Benchmark for YbPt (Pnma)

Volume. Measurements give 20.63 Å³/atom (diffraction). Calculations give 21.72 Å³/atom with r²SCAN.